Calculated properties

Task: estimate the PET-OMAD-S (machine-learned potential) result for tetragonal Y3Rh2Ag in No. 123 (biaxially strained by -1.5% in the (001) plane).
Answer: V/N 20.3 Å³/atom

Task: estimate the MACE-MPA-0 (machine-learned potential) result for tetragonal CrPt5 in No. 123.
Answer: V/N 15.1 Å³/atom

Task: estimate the PET-OMat-S (machine-learned potential) result for trigonal Zr2C in No. 162.
Answer: V/N 16.9 Å³/atom

Q: What does PET-OMAD-S (machine-learned potential) give for orthorhombic Sn3GeO8 in No. 47?
A: The V/N is 11.5 Å³/atom.

Q: What does SevenNet-0 (machine-learned potential) give for monoclinic MgSnPAs in No. 9?
A: The V/N is 26.9 Å³/atom.

Task: estimate the MS0 result for tetragonal CsNaI2 in No. 129.
Answer: V/N 48.7 Å³/atom

Q: What does PET-OMat-S (machine-learned potential) give for trigonal CaMn2P2 in No. 164?
A: The V/N is 17.0 Å³/atom.

Task: estimate the PET-MAD-S 1.6 (machine-learned potential) result for monoclinic Sc2Se3 in No. 15.
Answer: V/N 24.2 Å³/atom

Q: What does optB88-vdW give for trigonal BaCaAg2As2 in No. 164 (biaxially strained by +2% in the (11-20) plane)?
A: The V/N is 26.3 Å³/atom.

In experiments on La2O3 (Ia-3), the volume is 18.62 Å³/atom (diffraction).
Q: What does PBEsol give for orthorhombic La2O3 in No. 60?
A: The V/N is 16.8 Å³/atom.

As measured, unstrained Pd (Fm-3m) has a volume of 14.71 Å³/atom (diffraction).
Task: estimate the GFN1-xTB (tight binding) result for Pd in Fm-3m (-1.6% biaxial strain in the (110) plane).
Answer: V/N 15.7 Å³/atom

Q: What does r2SCAN give for orthorhombic ZnAlNO in No. 29?
A: The V/N is 11.0 Å³/atom.

Task: estimate the MACE-MPA-0 (machine-learned potential) result for Cs2CdS2 in Ibam (+0.8% biaxial strain in the (010) plane).
Answer: V/N 36.5 Å³/atom

Q: What does PBEsol give for cubic Na8Se3O in No. 221?
A: The V/N is 22.8 Å³/atom.

Task: estimate the r2SCAN+D3(BJ) result for Ba2GaSbO6 in Fm-3m.
Answer: V/N 13.0 Å³/atom

Task: estimate the PBEsol result for tetragonal BaZnAgGe2 in No. 119.
Answer: V/N 21.5 Å³/atom

Q: What does r2SCAN give for BaCaF2 in R-3m?
A: The V/N is 26.3 Å³/atom.

Q: What does PET-OMAD-S (machine-learned potential) give for trigonal Ba3Se2Te in No. 164?
A: The V/N is 37.4 Å³/atom.

Task: estimate the optPBE-vdW result for tetragonal Rb2NaZrOF5 in No. 107.
Answer: V/N 17.1 Å³/atom

Experiment gives SnTe (Fm-3m) a volume of 31.45 Å³/atom (diffraction).
Q: What does r2SCAN give for rock-salt SnTe in Fm-3m?
A: The V/N is 32.3 Å³/atom.

Q: What does r2SCAN+SOC give for GePb5C2 in R3m?
A: The V/N is 25.6 Å³/atom.

Q: What does vdW-DF2 give for tetragonal Ag2NiGeS4 in No. 82?
A: The V/N is 23.8 Å³/atom.

Q: What does HSE06 give for orthorhombic Mg2CdZnSe4 in No. 38?
A: The V/N is 26.1 Å³/atom.

Q: What does MS1 give for tetragonal NbCu4 in No. 87?
A: The V/N is 12.6 Å³/atom.

Measurements on ScVO4 (I41/amd) find a volume of 11.72 Å³/atom (diffraction).
Q: What does vdW-DF3-opt1 give for scheelite-type ScVO4 in No. 88?
A: The V/N is 10.3 Å³/atom.

Experimentally, MoP (P-6m2) has a volume of 14.35 Å³/atom (diffraction).
Q: What does PET-OMAD-S (machine-learned potential) give for orthorhombic MoP in No. 62?
A: The V/N is 14.2 Å³/atom.

Task: estimate the PET-OMAD-S (machine-learned potential) result for In2GaAlP4 in Pm (-3% uniaxial strain along [010]).
Answer: V/N 22.5 Å³/atom

Q: What does GFN1-xTB (tight binding) give for orthorhombic Al4GaP4As in No. 44?
A: The V/N is 21.6 Å³/atom.

Task: estimate the MACE-MPA-0 (machine-learned potential) result for orthorhombic LaNi2PC in No. 63.
Answer: V/N 14.3 Å³/atom

Q: What does r2SCAN give for tetragonal LiCaN in No. 131?
A: The V/N is 15.4 Å³/atom.

Experiment gives Y2O3 (Ia-3) a volume of 14.90 Å³/atom (295 K, diffraction).
Q: What does PBEsol give for hexagonal Y2O3 in No. 194?
A: The V/N is 14.9 Å³/atom.

Task: estimate the PBEsol result for tetragonal CaTi2Cu3 in No. 123.
Answer: V/N 16.0 Å³/atom